HfZr2N4 (space group Pnma)
functional: r²SCANh
volume: 11.6 Å³/atom

In7GaSe20 (space group Cm)
functional: r²SCAN+rVV10
volume: 27.4 Å³/atom

Nb4SiTe4 (space group Pbam)
functional: r²SCAN
volume: 28.0 Å³/atom

Cu3SbSe4 (space group Pmn21)
functional: r²SCANh
volume: 22.5 Å³/atom
experiment: Cu3SbSe4 (I-42m): volume = 22.59 Å³/atom (diffraction)

Ta2W4Mo (space group R-3m)
functional: r²SCAN
volume: 16.4 Å³/atom

Co15SiB16 (space group Cm)
functional: r²SCAN
volume: 7.7 Å³/atom

AgTa₂F₁₂ (space group P-1, #2)
functional: r²SCAN+D4
volume: 14.4 Å³/atom
experiment: volume = 14.84 Å³/atom (diffraction)

CdZn₄S₅ (space group P6₃mc, #186)
functional: r²SCAN
volume: 20.7 Å³/atom